compound  symmetry  lab value  theory  average volume per atom [A^3/atom]
TiHoGe  P4/nmm, tetragonal  volume = 20.30 Å³/atom (diffraction)  r2SCAN  20.7
Ag7Pt4  Cm, monoclinic  -  r2SCAN  16.4